1. PtPdNi2Ge4 (Pm): PBE unit cell dimension a 5.611 Å, lattice parameter b 3.606 Å, cell length c 6.066 Å, D_calc 9.598 g/cc, average nearest-neighbour interatomic distance 2.445 Å, conventional-cell β 90.06 deg
2. wurtzite GaP: GFN1-xTB (tight binding) lowest optical-branch frequency at the BZ center (negative for an imaginary mode) 71.98 cm-1
3. PbTiO3 (Pm-3m), at p = 20 GPa: r²SCAN bulk modulus B 277 GPa; vs experiment: PbTiO3 (tetragonal perovskite, P4mm) at ambient pressure: bulk modulus = 88 GPa (single crystal, Brillouin light scattering)
4. Ge3Si2C (P3m1), -1% biaxial strain in the (0001) plane: AM05 electronic density of states near the Fermi level (within about 0.2 eV) 0.105 states/eV per atom, elastic strain energy 2.369 meV/atom, half-trace of the in-plane stress tensor (compression negative) -1.969 GPa
5. NbPtS2Se2 (P3m1): rev-vdW-DF2 mean atomic volume 20 Å³ per atom
6. Nb3V2CN4 (Amm2), +3% equibiaxial strain in (010): PBE electronic density of states near the Fermi level (within about 0.2 eV) 0.418 states/eV per atom
7. rutile SnO2 (P42/mnm), +0.75% uniaxial strain along [100]: SevenNet-l3i5 (machine-learned potential) (remark: without LO-TO splitting) highest Γ-point phonon frequency 721 cm-1; vs experiment: unstrained SnO2 (P42/mnm): highest zone-centre phonon = 781 cm⁻¹ (Raman)
8. SnTiMoS6 (Cm): PBEsol electronic density of states near the Fermi level (within about 0.2 eV) 0.472 states/eV per atom